When Al3GaP4 in P-43m is calculated with PET-OMat-S (machine-learned potential), the atomic volume is 20.9 Å³/atom. We ran PET-OMAD-S (machine-learned potential) on MoTi$_3$Si$_2$C$_6$ in No. 5 and found that its atomic volume is 12.0 Å³/atom. When Zn$_5$S$_3$TeSe in No. 1 is calculated with DFT (PBEsol), the atomic volume is 21.4 Å³/atom. When Li$_4$AsP$_3$Se$_8$ in No. 8 is calculated with DFT (PBEsol), the atomic volume is 19.9 Å³/atom. When In$_3$PAsSb in No. 44 is calculated with DFT (PBE), the atomic volume is 30.7 Å³/atom. When TiSiC$_2$ in No. 186 is calculated with MACE-MPA-0 (machine-learned potential), the atomic volume is 11.9 Å³/atom. We ran r2SCAN meta-GGA on CoIrNi2Si8 in R-3m and found that its atomic volume is 13.4 Å³/atom. When rutile vanadium dioxide is calculated with DFT (PBEsol), the atomic volume is 9.6 Å³/atom. In experiments on it, the volume is 9.77 Å³/atom (diffraction). We ran DFT (PBE) on Li6CdCl8 in Fm-3m and found that its atomic volume is 19.0 Å³/atom. When ZnCd$_3$Te$_3$S in No. 160 is calculated with Stillinger-Weber (force field), the atomic volume is 30.0 Å³/atom. When Ga$_2$Al$_3$P$_3$As$_2$ in No. 8 is calculated with PET-OMat-S (machine-learned potential), the atomic volume is 21.9 Å³/atom. When CaBaH$_4$Ge$_2$O$_8$ in No. 82 is calculated with r2SCAN meta-GGA, the atomic volume is 11.5 Å³/atom. We ran PET-OMat-S (machine-learned potential) on Mg$_3$PbSn$_2$Se$_6$ in No. 12 and found that its atomic volume is 24.8 Å³/atom. We ran DFT (PBEsol) on TiV2TaO8 in Pm and found that its atomic volume is 10.5 Å³/atom. We ran DFT (PBE) on Ga4As3P in P-43m and found that its atomic volume is 23.0 Å³/atom. We ran DFT (PBEsol) on AlGaS$_3$ in No. 9 and found that its atomic volume is 21.3 Å³/atom. When vanadium(III) oxide chloride (VOCl) in No. 59 is calculated with rev-vdW-DF2, the atomic volume is 16.2 Å³/atom. Experiment gives VOCl (Pmmn) a volume of 16.44 Å³/atom (diffraction). When TiZrCa$_2$O$_6$ in No. 12 is calculated with r2SCAN meta-GGA, the atomic volume is 12.2 Å³/atom. When NiAgIn4 in I422 is calculated with DFT (PBE), the atomic volume is 21.0 Å³/atom. When NiAl in P213 is calculated with PET-OMat-S (machine-learned potential), the atomic volume is 12.3 Å³/atom. Measurements on NiAl (Pm-3m) find a volume of 11.96 Å³/atom (diffraction). We ran DFT (PBEsol) on cadmium metal (Cd) in No. 139 and found that its atomic volume is 21.4 Å³/atom. Experiment gives Cd (P63/mmc) a volume of 21.59 Å³/atom (diffraction). We ran DFT (PBE) on Al$_2$Ga$_3$InN$_6$ in No. 8 and found that its atomic volume is 12.0 Å³/atom. When Zn4SnSiO8 in F-43m is calculated with MACE-MPA-0+D3(BJ) (machine-learned potential), the atomic volume is 10.9 Å³/atom. We ran SevenNet-0 (machine-learned potential) on AlIn$_4$P$_3$Sb$_2$ in No. 160 and found that its atomic volume is 29.1 Å³/atom.